{"formula": "CdMgSSe", "sg": "Pmm2", "xc": "LDA (VWN)", "theoretical lowest direct band-gap energy E_dir [eV]": 1.329}
{"formula": "Ti3ZrSi4", "sg": "Pmmm, #47", "xc": "GGA-PBEsol", "volume per atom [Å³/atom]": 15}
{"formula": "InSb", "sg": "Pmmn, #59", "case": "+1% biaxial strain in the (100) plane", "xc": "r²SCAN", "DOS within ~0.2 eV of EF [states/eV per atom]": 0.619, "average band velocity magnitude at EF [10⁵ m/s]": 7.948}
{"formula": "tetragonal PbTiO3", "case": "+1.6% uniaxial strain along [001], other dimensions held", "xc": "GW (G₀W₀@PBE)", "theoretical lowest direct band-gap energy E_dir [eV]": 4.371}
{"formula": "AgCl", "sg": "Pm-3m", "xc": "r²SCAN", "E_form [eV/atom]": -0.5, "experiment": "AgCl (Fm-3m): formation enthalpy -127.07 kJ/mol (298.15 K)"}
{"formula": "hexagonal CdTe", "case": "+1% biaxial strain in the (0001) plane", "xc": "Stillinger-Weber (force field)", "remark": "without LO-TO splitting", "highest Γ-point phonon frequency [cm^-1]": 168, "experiment": "unstrained CdTe (F-43m): highest zone-centre phonon 141 cm⁻¹ (Raman scattering)"}
{"formula": "Zn2SSe", "sg": "P3m1, #156", "xc": "LDA", "compression modulus [GPa]": 85}
{"formula": "InCrO3", "sg": "R3c, #161", "case": "+1% biaxial strain in the (10-10) plane", "xc": "GGA-PBE", "volume per atom [Å³/atom]": 11}
{"formula": "Ag2SnCSiO7", "sg": "P21/m, #11", "xc": "SevenNet-0 (machine-learned potential)", "E_form [eV/atom]": -1.5}
{"formula": "MgSnS2", "case": "ultrathin sheet", "xc": "GGA-PBE", "average two-dimensional elastic modulus E2D [N/m]": 34.47}
{"formula": "RuP2", "sg": "Pnnm, #58", "case": "on the lattice of RuAs2", "xc": "r²SCAN", "Debye temperature from elastic constants [K]": 571.3}
{"formula": "Sr3MgPtO6", "sg": "R-3c, #167", "case": "+1.6% uniaxial strain along [1-100]", "xc": "LDA", "strain energy [meV/atom]": 1.652, "uniaxial stress (tension positive) [GPa]": 2.747}
{"formula": "Zn2STe", "sg": "P-4m2", "case": "-1.5% biaxial strain in the (110) plane", "xc": "GLLB-SC", "conduction-band effective mass [m_0]": 0.15}
{"formula": "CdCO3", "sg": "R-3c, #167", "case": "on the lattice of MgCO3", "xc": "PW91", "theoretical energy gap [eV]": 3.7}
{"formula": "TaWMoP3", "sg": "R3, #146", "xc": "r²SCAN", "DOS within ~0.2 eV of EF [states/eV per atom]": 0.467}
{"formula": "EuGe2-type CaSi2", "sg": "P-3m1", "xc": "vdW-DF", "volume per atom [Å³/atom]": 22, "experiment": "volume 22.25 Å³/atom (diffraction)"}
{"formula": "CrSb2", "sg": "Fdd2, #43", "xc": "GGA-PBE", "cell length a [Å]": 12.05, "lattice constant b [Å]": 13.83, "lattice constant c [Å]": 6.640, "mass density [g/cm^3]": 7.098, "mean nearest-neighbour distance [Å]": 2.699, "experiment": "CrSb2 (loellingite, Pnnm): density 7.25 g/cm³ (80 K)"}
{"formula": "wurtzite MgTe", "sg": "P63mc, #186", "case": "at 6 GPa", "xc": "r²SCAN", "remark": "without LO-TO splitting", "highest Γ-point phonon frequency [cm^-1]": 307}
{"formula": "BaCaRuO4", "sg": "I4mm, #107", "xc": "HSE06", "theoretical energy gap [eV]": 0.0}
{"formula": "InGaAlN3", "sg": "Cm, #8", "xc": "WC", "theoretical energy gap [eV]": 1.3}
{"formula": "ZrB2", "sg": "P6/mmm, #191", "case": "on the lattice of TaB2", "xc": "GGA-PBEsol", "frequency of the lowest Γ-point optical mode (negative values denote imaginary frequencies) [cm^-1]": 544.1}
{"formula": "GeSb2S4", "sg": "R3m, #160", "xc": "r2SCAN+rVV10", "theoretical energy gap [eV]": 0.2}
{"formula": "MnCrB7C", "sg": "Pm, #6", "xc": "MACE-MPA-0 (machine-learned potential)", "Hill-averaged shear modulus GH [GPa]": 190.7, "E_Hill [GPa]": 466.6}
{"formula": "HfTi4N5", "sg": "Immm, #71", "xc": "GGA-PBE", "DOS within ~0.2 eV of EF [states/eV per atom]": 0.418}
{"formula": "HfSnTe4", "sg": "I-4, #82", "case": "+2.4% biaxial strain in the (001) plane", "xc": "GGA-PBE", "conduction-band effective mass [m_0]": 0.62}
{"formula": "Fe4Co3Ni", "sg": "I4/mmm", "case": "-2.4% biaxial strain in the (100) plane", "xc": "EAM (force field)", "volume per atom [Å³/atom]": 11}
{"formula": "Zn3Bi2S2Cl8", "sg": "C2/m, #12", "case": "-1.5% biaxial strain in the (001) plane", "xc": "optB88-vdW", "theoretical energy gap [eV]": 2.6}
{"formula": "AuCu", "sg": "Pm-3m, #221", "xc": "MS2", "DOS within ~0.2 eV of EF [states/eV per atom]": 0.320}
{"formula": "VAsO5", "sg": "P-1, #2", "case": "+3% biaxial strain in the (001) plane, other dimensions held", "xc": "r2SCANh", "theoretical energy gap [eV]": 2.3}
{"formula": "Sn2GeSiO8", "sg": "Pm, #6", "case": "-0.75% biaxial strain in the (001) plane", "xc": "LDA", "conduction-band effective mass [m_0]": 0.25}
{"formula": "VS2O6", "sg": "P21/c, #14", "xc": "PBE+U", "E_form [eV/atom]": -1.9}
{"formula": "Ti3Mo3Al2C4", "sg": "P3m1", "case": "at 5 GPa", "xc": "r²SCAN", "volume per atom [Å³/atom]": 12}